Simulation summary

1. In2GaNAs2 in Cm: DFT (PBEsol) average N-site bond length (4 nearest neighbors) 2.160 Å
2. HfZrS2Se2, sheet, +1.5% biaxial strain in its plane: DFT (PBEsol) calculated smallest valence-to-conduction band gap at the same k-point 0.845 eV
3. Mn2SeTe in P-4m2: DFT (PBEsol) (remark: not the ground state) electronic DOS in a window of about ±0.2 eV centered on the Fermi energy 0.536 states/eV per atom, mean carrier speed at the Fermi energy 2.327 10⁵ m/s, degree of spin polarisation around EF -36.72 %, largest local magnetic moment (spin contribution) 4.251 μ_B
4. Sn2GePb in P3m1: DFT (PBEsol) V/N 32.8 Å3/atom
5. wurtzite SiC: revPBE static relative permittivity 10.6 [experiment: SiC (phase not stated): static permittivity = 10 (300 K)]
6. BaFe2As2 in I4/mmm, at 20 GPa: DFT (PBEsol) electronic DOS in a window of about ±0.2 eV centered on the Fermi energy 0.479 states/eV per atom
7. Mg3ZnSe4 in P3m1: revTPSS (remark: doubtful: it includes the strain energy of another functional's geometry) formation energy per atom -1.14 eV atom⁻¹
8. PtCuSn2 in Pnnm, (001) plane strained biaxially by -1.5%: PET-OMAD-S (machine-learned potential) V/N 18.9 Å3/atom
9. R-Nb2O5 in C2/m: DFT (PBE) (remark: doubtful: it includes the strain energy of another functional's geometry) formation energy per atom -2.64 eV atom⁻¹ [experiment: Nb2O5 (phase not stated): formation enthalpy = -462.96 kcal/mol (298 K)]
10. Ge3STe2 in P-3m1: DFT (PBE) harmonic mean of the directional hole effective masses 0.033 m₀
11. Hf6TaNbC8 in C2/m, -4.5% biaxial strain in the (001) plane: rev-vdW-DF2 electronic DOS in a window of about ±0.4 eV centered on the Fermi energy 0.224 states/eV per atom
12. Ga2BP3 in Imm2, under an applied pressure of 20 GPa: PBE+D4 calculated E_gap 0.52 eV
13. Al2SeS, 2D sheet, biaxially strained in plane by -2%: HSE06@PBE calculated smallest valence-to-conduction band gap at the same k-point 3.515 eV
14. SnPbS2 in R-3m: MACE-MPA-0 (machine-learned potential) formation energy per atom -0.47 eV atom⁻¹
15. β-cristobalite SiO2 in I-42d, under an applied pressure of 5 GPa: DFT (PBE) lattice constant a 4.644 Å, cell length c 7.323 Å, calculated density 2.527 g/cc, average nearest-neighbor distance 1.624 Å, shortest Si–neighbor distance in the first coordination shell 1.624 Å, longest Si–X distance (X = first-shell neighbor) 1.624 Å [experiment: SiO2 (phase not stated) at ambient pressure: density = 2.65 g/cm³ (crystalline); SiO2 (β-cristobalite, I-42d) at ambient pressure: a = 5.07, c = 7.17 Å]
16. ZrSiC2 in P63mc, -3% biaxial strain in (10-10), no Poisson relaxation: DFT (PBEsol) E_strain 30.62 meV per atom, mean in-plane stress σ∥ (positive = tensile) -12.99 GPa
17. CrTiHfN3 in P3m1, (0001) plane strained biaxially by +2%: DFT (PBE) relative change in the (0001) interplanar spacing -1.922 %
18. Ti4Cu5Ni in P4/mmm: DFT (PBEsol) (remark: doubtful) net spin moment 0.28 μ_B/atom
19. CdNiFe4O8 in R3m, constrained to the MgNiFe4O8 lattice: LDA+U net spin moment 1.57 μ_B/atom
20. β-GaSe: PBE+D3(BJ) V/N 24.7 Å3/atom [experiment: volume = 24.24 Å³/atom (diffraction)]
21. BaPbZr2O6 in I4mm: DFT (PBEsol) calculated density 7.128 g/cc, average nearest-neighbor distance 2.175 Å, lattice constant a 5.875 Å, cell length c 8.409 Å, average Zr-site bond length (5 nearest neighbors) 2.071 Å
22. Nb2CN in Pmmm: SCAN electronic DOS in a window of about ±0.4 eV centered on the Fermi energy 0.409 states/eV per atom
23. AuCuSnBi in P3m1, +2% biaxial strain in (11-20), no Poisson relaxation: DFT (PBE) lowest q = 0 optical phonon frequency ν_opt (minus sign if imaginary) 59.55 cm⁻¹
24. HfSiO4 in P-6m2, +2% biaxial strain in the (10-10) plane, other dimensions held: r2SCAN+D3(BJ)-ATM E_strain 13.65 meV per atom, mean in-plane stress σ∥ (positive = tensile) 4.610 GPa
25. Ru2PtNiGe4 in Pm: MACE-MPA-0+D3(BJ) (machine-learned potential) (remark: without LO-TO splitting) highest optical phonon frequency at Γ 264 cm⁻¹
26. Fe3Si in Pm-3m: DFT (PBEsol) (remark: doubtful) Voigt–Reuss–Hill shear modulus 69.87 GPa, Hill-averaged Young's modulus 188.6 GPa, Poisson's ratio (Voigt–Reuss–Hill average) 0.350 [experiment: Fe3Si (Fm-3m): shear modulus = 88 GPa (experimental value quoted from Rausch and Kayser), Young's modulus = 228 GPa (experimental value quoted from Rausch and Kayser)]
27. FeGe2Te2Se in P1: PET-OMat-S (machine-learned potential) (remark: not the ground state) lowest q = 0 optical phonon frequency ν_opt (minus sign if imaginary) 48.25 cm⁻¹
28. MgP2Cr2O10 in P1: DFT (PBE) formation energy per atom -2.19 eV atom⁻¹
29. Mg3InAlO6 in R3m: SevenNet-l3i5 (machine-learned potential) formation energy per atom -2.50 eV atom⁻¹
30. PtTe2, sheet: DFT (PBEsol) electron affinity χ 4.06 eV
31. Ga4PAsSb2 in Pm, uniaxial strain ∥ [100]: -2.4%: DFT (PBE) V/N 25.7 Å3/atom
32. V2AlC MAX phase in P63/mmc, (0001) plane strained biaxially by +2%: DFT (PBE) V/N 12.4 Å3/atom